crystal  symmetry  case  functional  remark  result  expt.
monoclinic Au2Cu3InSn6  Cm, no. 8  neutral gold on the copper site (Au_Cu) (next to 1 Cu, 1 In and 6 Sn), 36-atom cell  HSE06  -  electronic DOS in a window of about ±0.4 eV centered on the Fermi energy 0.294 states/eV per atom  -
WSb2S  C2/m  -  r2SCAN+SOC  doubtful: it includes the strain energy of another functional's geometry  formation enthalpy -0.28 eV/atom  -
monoclinic Mg2TeS  Cm, no. 8  -  r2SCAN  -  arithmetic mean of the Voigt and Reuss shear moduli 16.07 GPa; aggregate Young's modulus Y (VRH) 43.14 GPa; mixing energy relative to MgTe and MgS in the P63mc structure 56.82 meV atom⁻¹; Poisson's ratio (Voigt–Reuss–Hill average) 0.342; longitudinal acoustic velocity (polycrystalline average) 4.627 km s⁻¹; vt (polycrystal) 2.266 km s⁻¹  -
LiNbO3-type magnesium titanate  -  titanium-site iridium (Ir_Ti), 25% Ir  PBEsol0  -  total spin magnetic moment of the cell 1 μB; largest local spin magnetic moment μ_spin 0.691 μB  -
CrNi6Sb  P4/mmm  neutral Cr vacancy, 32-atom cell, from the pure elements  PET-OMat-S (machine-learned potential)  -  E_form 1.32 eV  -
orthorhombic MoNi2Si3  Pmc21, no. 26  molybdenum-site vanadium, 1 in 4  vdW-DF2  -  ΔE_sub 0.13 eV  -
β-tungsten disilicide  -  silicon-site aluminum (Al_Si), 1 in 18  HSE06  -  ΔE_sub -0.33 eV  -
triclinic InGa4AlAs2N4  P1, no. 1  -  PET-MAD-S 1.6 (machine-learned potential)  -  formation enthalpy -0.48 eV/atom  -
hexagonal Cd3SSe2  P63mc, no. 186  (10-10) face, 3.7 Å film  LDA  -  ionization energy 5.85 eV  -
hexagonal boron nitride  -  nanosheet, 3 layers  HSEsol  -  E_vac − E_CBM 1.12 eV  BN (cubic, F-43m): electron affinity -0.3 eV
hexagonal TiPtSi  P63mc, no. 186  neutral platinum on the silicon site (Pt_Si), 36-atom cell  r2SCAN+SOC  -  electronic DOS in a window of about ±0.4 eV centered on the Fermi energy 0.410 states/eV per atom  -
monoclinic CdSn2O2Br2  C2/m, no. 12  -  rVV10  -  cell volume per atom 23.1 Å³/atom  -
CaS2C2O6F6  R-3  sheet, 2 layers  rVV10  -  calculated direct band gap 6.454 eV  -
rhombohedral Ga6N5P  R3, no. 146  neutral vacancy on the gallium sublattice (V_Ga) (site 3 of 4), 24-atom cell, from the pure elements  MACE-MPA-0+D3(BJ) (machine-learned potential)  -  E_form 2.87 eV  -
rhombohedral CoPtF6  R-3, no. 148  (10-10) face, 4.3 Å film  r2SCAN+rVV10  -  largest local spin magnetic moment μ_spin 3.042 μB  -
Hf2VC3  P-3m1  N substituting for C (next to 3 Hf and 3 V), 1 in 12  r2SCAN  -  ΔE_sub -1.75 eV  -
rhombohedral NiAgCu2  R3m, no. 160  (11-20) face, 3.9 Å film  HISS  doubtful: it includes the strain energy of another functional's geometry  surface energy σ 1.04 J/m^2  -
BeHg5Te6  Cm  (010) surface, 20.2 Å film  SCAN+rVV10  doubtful: it includes the strain energy of another functional's geometry  surface energy σ 0.22 J/m^2  -
tetragonal MgZn2Te3  I-4m2, no. 119  (1 0 0) face, 8.7 Å film  MACE-MPA-0+D3(BJ) (machine-learned potential)  -  surface energy σ 0.41 J/m^2  -
cubic niobium monoxide  Pm-3m, no. 221  (1 1 0) face, 9.9 Å film  r2SCAN  -  calculated band-gap energy 0.00 eV  bulk NbO (Pm-3m): band gap 0 eV (a metal, no gap)
cubic Ba2ZrPdO6  Fm-3m, no. 225  zirconium-site vanadium, 1 in 4  r2SCAN  -  a 8.150 Å; ⟨dNN⟩ (dopant site, 6-fold coordination) 1.918 Å; relative change in volume per atom -1.469 %  -
trigonal Pd2NiTe6  P-31m, no. 162  -  r2SCAN  -  formation enthalpy -0.30 eV/atom  -
rhombohedral KMo6S8  R-3, no. 148  neutral interstitial oxygen atom (O_i), 30-atom cell  HSE06  -  electronic DOS in a window of about ±0.4 eV centered on the Fermi energy 0.260 states/eV per atom  -
Cr4NiGaS8  I-4m2  neutral S vacancy (next to 3 Cr and 1 Ni), 28-atom cell  r2SCAN  doubtful  mean radial displacement of the defect's first coordination shell (positive outward) 0.182 Å; maximum host-atom displacement 0.494 Å  -